{"compound": "InAl5SbAs5", "space_group": "Pmm2", "method": "r2SCAN meta-GGA", "speed of sound (longitudinal, polycrystalline) [km s⁻¹]": 5.393, "S-wave velocity of the polycrystalline material [km s⁻¹]": 3.062, "elastic-constant Debye temperature TD [K]": 347.9}
{"compound": "AuSnBi", "space_group": "F-43m", "method": "rVV10", "speed of sound (longitudinal, polycrystalline) [km s⁻¹]": 2.691, "S-wave velocity of the polycrystalline material [km s⁻¹]": 0.987, "elastic-constant Debye temperature TD [K]": 108.9}
{"compound": "TiFeCo4", "space_group": "F-43m", "method": "MACE-MPA-0 (machine-learned potential)", "speed of sound (longitudinal, polycrystalline) [km s⁻¹]": 6.313, "S-wave velocity of the polycrystalline material [km s⁻¹]": 3.087, "elastic-constant Debye temperature TD [K]": 448.3}
{"compound": "Al2Cu", "space_group": "I4/mmm", "method": "DFT (PBEsol)", "speed of sound (longitudinal, polycrystalline) [km s⁻¹]": 5.418, "S-wave velocity of the polycrystalline material [km s⁻¹]": 2.188, "elastic-constant Debye temperature TD [K]": 304.1, "lab value": "Al2Cu (I4/mcm): Debye temperature = 402 K (single crystal, from elastic constants, pulse-echo-overlap elastic constants at 4.2 K)"}
{"compound": "Sc5Co4In", "space_group": "P4/mmm", "method": "r2SCAN meta-GGA", "speed of sound (longitudinal, polycrystalline) [km s⁻¹]": 5.519, "S-wave velocity of the polycrystalline material [km s⁻¹]": 3.256, "elastic-constant Debye temperature TD [K]": 418.1}
{"compound": "Ir7Zn", "space_group": "Fm-3m", "method": "PET-MAD-S 1.6 (machine-learned potential)", "speed of sound (longitudinal, polycrystalline) [km s⁻¹]": 4.801, "S-wave velocity of the polycrystalline material [km s⁻¹]": 2.733, "elastic-constant Debye temperature TD [K]": 374.1}
{"compound": "SrB6", "space_group": "Pm-3m", "method": "DFT (PBEsol)", "speed of sound (longitudinal, polycrystalline) [km s⁻¹]": 9.284, "S-wave velocity of the polycrystalline material [km s⁻¹]": 5.658, "elastic-constant Debye temperature TD [K]": 853.0, "lab value": "Debye temperature = 889 K"}
{"compound": "cobalt metal", "space_group": "R-3m", "method": "DFT (PBEsol)", "speed of sound (longitudinal, polycrystalline) [km s⁻¹]": 6.490, "S-wave velocity of the polycrystalline material [km s⁻¹]": 3.470, "elastic-constant Debye temperature TD [K]": 528.6, "lab value": "Co (P63/mmc): transverse speed of sound = 3.1 km/s (293 K); Co (fcc + hcp): longitudinal speed of sound = 5.749 km/s (polycrystal, cast, mixed 33% fcc and 67% hcp); Co (phase not stated): Debye temperature = 385 K (high-temperature value, from lattice heat capacity, experimental phonon density of states)"}
{"compound": "tin ditelluride", "space_group": "Pa-3", "method": "PET-OMat-S (machine-learned potential)", "speed of sound (longitudinal, polycrystalline) [km s⁻¹]": 2.596, "S-wave velocity of the polycrystalline material [km s⁻¹]": 0.997, "elastic-constant Debye temperature TD [K]": 100.9}
{"compound": "CoRh6Au", "space_group": "P4/mmm", "method": "DFT (PBEsol)", "remark": "not the ground state", "speed of sound (longitudinal, polycrystalline) [km s⁻¹]": 5.652, "S-wave velocity of the polycrystalline material [km s⁻¹]": 3.035, "elastic-constant Debye temperature TD [K]": 422.4}
{"compound": "Mn4Pd8MgGaBi2", "space_group": "C2/m", "method": "r2SCAN meta-GGA", "speed of sound (longitudinal, polycrystalline) [km s⁻¹]": 3.835, "S-wave velocity of the polycrystalline material [km s⁻¹]": 1.587, "elastic-constant Debye temperature TD [K]": 209.9}
{"compound": "MnCo3Pd2Ni2", "space_group": "P-4m2", "method": "r2SCAN meta-GGA", "speed of sound (longitudinal, polycrystalline) [km s⁻¹]": 5.433, "S-wave velocity of the polycrystalline material [km s⁻¹]": 2.796, "elastic-constant Debye temperature TD [K]": 404.0}
{"compound": "MgZrRhIn", "space_group": "F-43m", "method": "SevenNet-0 (machine-learned potential)", "speed of sound (longitudinal, polycrystalline) [km s⁻¹]": 4.393, "S-wave velocity of the polycrystalline material [km s⁻¹]": 1.402, "elastic-constant Debye temperature TD [K]": 179.5}
{"compound": "YZrCo2", "space_group": "P4/mmm", "method": "r2SCAN meta-GGA", "speed of sound (longitudinal, polycrystalline) [km s⁻¹]": 5.189, "S-wave velocity of the polycrystalline material [km s⁻¹]": 2.994, "elastic-constant Debye temperature TD [K]": 378.6}
{"compound": "yttrium monosulphide", "space_group": "Fm-3m", "system": "same cell size and shape as LaS", "method": "PET-OMat-S (machine-learned potential)", "speed of sound (longitudinal, polycrystalline) [km s⁻¹]": 3.973, "S-wave velocity of the polycrystalline material [km s⁻¹]": 2.072, "elastic-constant Debye temperature TD [K]": 234.9, "lab value": "YS (Fm-3m): longitudinal speed of sound = 5.79 km/s (from the elastic constants, on a single crystal), transverse speed of sound = 3.18 km/s (from the elastic constants, on a single crystal); unstrained YS (Fm-3m): Debye temperature = 370 K (from elastic constants, calculated from measured sound velocities, sound velocity)"}
{"compound": "NbSb", "space_group": "P213", "method": "PET-OMat-S (machine-learned potential)", "speed of sound (longitudinal, polycrystalline) [km s⁻¹]": 4.861, "S-wave velocity of the polycrystalline material [km s⁻¹]": 2.535, "elastic-constant Debye temperature TD [K]": 309.0}